InSb (indium antimonide), (110) surface, film thickness 9.4 Å / MACE-MPA-0 (machine-learned potential) / surface energy 0.39 J/m2
rhombohedral ScInO₃ (space group R3̄, #148) / PBE / lowest optical phonon at the zone centre (negative if imaginary) 132.4 cm⁻¹
CrNiTe₂, slab cut parallel to the (112̄0) plane, ≈8-Å-thick layer / LDA / calculated band gap 0.00 eV
rhombohedral La₄Al₃GaO₁₂ (space group R3̄, #148) / PBE+D3 / hole mass (harmonic mean over directions) 1.673 m_e
monoclinic NbWSi₄ (space group C2/m, #12), substitutional gallium impurity at the silicon site (next to 2 Nb, 5 Si and 3 W), x_Ga = 8.33% / PBE / density of states within about 0.4 eV of the Fermi level 0.295 states/eV per atom
rhombohedral bismuth (space group R3̄m, #166) / PBE+D3(BJ) (remark: doubtful) / density of states within about 0.2 eV of the Fermi level 0.077 states/eV per atom
shandite-type Co₃Sn₂S₂ / PBEsol / density of states within about 0.4 eV of the Fermi level 0.539 states/eV per atom / spin polarisation near the Fermi level 17.14 % / largest spin moment on one atom 0.315 μB; vs experimental value: ordered moment = 0.3 μB (rhombohedral shandite, for Co, earlier transport measurements as cited)
trigonal ordered Mg₀.₅Cd₀.₅Te (112̄0) surface (space group P3m1, #156), film thickness 4.6 Å / LDA (remark: doubtful: it includes the strain energy of another functional's geometry) / surface energy 0.33 J/m2
cubic BeCo (space group Pm3̄m, #221), neutral cobalt-on-beryllium antisite defect, supercell size: 32 atoms / PBE / net spin moment of the cell 8.003 μB / largest spin moment on one atom 1.777 μB
RuAl2N3 (space group Pmmn), (010) surface, 8.3 Å film / PBE / density of states within about 0.2 eV of the Fermi level 0.511 states/eV per atom
hexagonal CoCu (space group P6̄m2, #187) / PBE / elastic constant C12 149.4 GPa / elastic constant C13 86.17 GPa / elastic constant C33 286.7 GPa / elastic constant C44 46.81 GPa / largest spin moment on one atom 1.710 μB
alpha-arsenic triselenide, two-dimensional structure, 2 layers thick / r²SCAN+D3(BJ) / mean distance to the nearest neighbour 2.400 Å / height between the outermost atoms 8.073 Å / mean spacing of the layers 5.034 Å
tetragonal K₂MgH₂F₂ (space group I4/mmm, #139) / PBEsol / static permittivity 7.0
orthorhombic ordered NbW₀.₅Mo₀.₅ (010) surface (space group Cmmm, #65), film thickness 6.8 Å / WC / calculated band gap 0.00 eV
rhombohedral ZnHgSSe (112̄0) surface (space group R3m, #160), film thickness 8.1 Å / PW91 / ionization energy 5.75 eV
trigonal HfTe₂ (hafnium ditelluride) (space group P3̄m1, #164), two-dimensional structure, 3 layers thick / rev-vdW-DF2 / cleavage energy 0.38 J/m2